Simulation summary

Within PET-MAD-S 1.6+D3(BJ) (machine-learned potential), a (10-10)-oriented LiNa2F3 surface (P-3m1, no. 164) (d_slab = 11.0 Å) is found to have a surface energy of 1.08 J m-2.

a (100)-oriented t-hafnia surface (d_slab = 10.7 Å) was studied in revPBE, where its electron affinity (EA) equals 1.67 eV. As measured, HfO2 (phase not stated) has an electron affinity of 2.7 eV.

Within DFT-HSE06, neutral Sb on the Cd site (SbCd) in a sheet of Cd2SbPS6 (30 atoms per supercell) (remark: doubtful) is found to have a net spin magnetic moment per cell of 1 μB.

Within HSE06@PBE, ordered Mg0.5Zn0.5O (Pmc21, no. 26) is found to have a calculated lowest direct bandgap of 3.732 eV. Measurements on Mg0.5Zn0.5O (alloy, P63mc) find a band gap of 4.5 eV (film).

Within DFT-PBEsol, the neutral Pd vacancy (VPd) (site 1 of 2) in Pd2Mn (Pnma, no. 62) (24 atoms per supercell) is found to have a D(E) averaged from about 0.4 eV below to about 0.4 eV above EF of 0.520 states/eV per atom, a net spin magnetic moment per cell of 0.028 μB and a largest local magnetic moment (spin contribution) of 3.827 μB.

Within PBE+D3(BJ), I on the Te site (ITe) (site 1 of 4) in Mo3WSe4Te4 (P3m1, no. 156) (site fraction 1/12) (remark: doubtful) is found to have a net spin magnetic moment per cell of 0.229 μB and a largest local magnetic moment (spin contribution) of 0.044 μB.

Ga substituting for Al (next to 8 Al and 4 W) in W2CoAl5 (P4/mmm) (1 in 20) was studied in DFT-PBEsol, where its D(E) averaged from about 0.4 eV below to about 0.4 eV above EF equals 0.488 states/eV per atom, its spin polarization near the Fermi level equals -41.26 %, its net spin magnetic moment per cell equals 6.427 μB and its largest local magnetic moment (spin contribution) equals 1.254 μB.

Within SevenNet-0 (machine-learned potential), neutral interstitial H (H_{i}) in Zn2Mg5O7 (C2/m, no. 12) (supercell size: 42 atoms, reference: pure elements) is found to have a formation energy E_f of 2.45 eV.

NbTaLu2O8 (I-4m2, no. 119) was studied in DFT-r2SCAN, where its volume equals 14.1 Å³/atom.

Within DFT-PBEsol, the (0001) surface of ilmenite-type MgSnO3 (R-3) (14.1 Å film) is found to have an electron affinity (EA) of 3.24 eV.

Within DFT-PBEsol, a (111)-oriented copper(I) oxide surface (Pn-3m, no. 224) (d_slab = 5.0 Å) is found to have a calculated lowest direct bandgap of 0.763 eV. When bulk Cu2O (cuprite, cubic Pn-3m) is measured, the optical gap is 2.0 eV (single crystal, 300 K, Cu K-edge RIXS).

The neutral Ga vacancy (VGa) (6-fold site) in alpha-Ga4GeO8 (26 atoms per supercell) was studied in DFT-PBEsol, where its net spin magnetic moment per cell equals 3 μB and its largest local magnetic moment (spin contribution) equals 0.661 μB.